Within r2SCAN+U, VBO4 [I-4] is found to have a bulk modulus B_0 of 21 GPa. Within r2SCAN, Co4 Fe1 Ni7 [P4/mmm, no. 123] is found to have a bulk modulus B_0 of 218 GPa. Within r2SCAN, Cu1 Li1 O2 [C2/m, no. 12] is found to have a bulk modulus B_0 of 92 GPa. Within r2SCAN+D4, ThNI [P4/nmm] is found to have a bulk modulus B_0 of 35 GPa. Co2 Si2 Tm1 [I4/mmm, no. 139] was studied in r2SCAN, where its bulk modulus B_0 equals 166 GPa. Within r2SCAN, Cd1 Ge4 Mg1 Y4 [P4/mbm, no. 127] is found to have a bulk modulus B_0 of 79 GPa. ScNb2Al4 [I4/mmm] was studied in PBEsol, where its bulk modulus B_0 equals 122 GPa. B4 Gd1 Mo1 [Pbam, no. 55] was studied in r2SCAN, where its bulk modulus B_0 equals 217 GPa. Zr4GeTe5 [C2/m] was studied in r2SCAN+rVV10, where its bulk modulus B_0 equals 40 GPa. Within r2SCAN, Y3AlN [Pm-3m] is found to have a bulk modulus B_0 of 93 GPa. Within r2SCAN, Fe1 Si1 V6 [Pm3̄, no. 200] is found to have a bulk modulus B_0 of 192 GPa. Within r2SCAN+U, cubic perovskite SrFeO3 [Pm-3m] is found to have a bulk modulus B_0 of 165 GPa. Experiment gives it a bulk modulus of 146 GPa. Fe2CoSn [F-43m] was studied in r2SCAN, where its bulk modulus B_0 equals 154 GPa. Within r2SCAN, In1 S2 Ti1 [R3̄m, no. 166] is found to have a bulk modulus B_0 of 47 GPa. Within r2SCAN+rVV10, Ba1 Mg2 O7 Si2 [Cmcm, no. 63] is found to have a bulk modulus B_0 of 88 GPa. NaPb4Se5 [Immm] was studied in r2SCAN+rVV10, where its bulk modulus B_0 equals 48 GPa. Co3 Fe2 Th1 [Cmmm, no. 65] was studied in r2SCAN, where its bulk modulus B_0 equals 138 GPa. Ba16Mn7CrO32 [C2/m] was studied in r2SCAN+U, where its bulk modulus B_0 equals 103 GPa. DyCu4Ga8 [I4/mmm] was studied in r2SCAN, where its bulk modulus B_0 equals 101 GPa. Within r2SCAN+rVV10, Ge1 Se3 [P2₁/m, no. 11] is found to have a bulk modulus B_0 of 21 GPa. As measured, Ge1 Se3 (amorphous) has a bulk modulus of 13.69 GPa (derived from Young's modulus and Poisson's ratio). In1 Mn1 Pt5 [P4/mmm, no. 123] was studied in r2SCAN, where its bulk modulus B_0 equals 178 GPa. Sm3ErO6 [Ia-3] was studied in r2SCAN, where its bulk modulus B_0 equals 145 GPa. Cd1 Hg1 S2 [I4̄2d, no. 122] was studied in r2SCAN+rVV10, where its bulk modulus B_0 equals 62 GPa. Within r2SCAN, Ho5Tl3 [I4/mcm] is found to have a bulk modulus B_0 of 61 GPa. Cd6 O8 Pb1 [Fm3̄m, no. 225] was studied in r2SCAN, where its bulk modulus B_0 equals 125 GPa. Within r2SCAN, Fe1 Si1 V2 [Ama2, no. 40] is found to have a bulk modulus B_0 of 177 GPa. Within r2SCAN, H1 Pt10 Sr2 [Cmm2, no. 35] is found to have a bulk modulus B_0 of 170 GPa. Within PBEsol, B1 Ir6 Pa2 [Fm3̄m, no. 225] is found to have a bulk modulus B_0 of 280 GPa. Within r2SCAN+rVV10, Y5BTe4 [I4/m] is found to have a bulk modulus B_0 of 64 GPa. Al4 Mn1 Pd2 [R3̄m, no. 166] was studied in r2SCAN, where its bulk modulus B_0 equals 129 GPa. Within r2SCAN, Ir1 Nb1 Si1 [Pnma, no. 62] is found to have a bulk modulus B_0 of 263 GPa. Ca7 O32 Zn1 Zr12 [Cm, no. 8] was studied in r2SCAN, where its bulk modulus B_0 equals 106 GPa.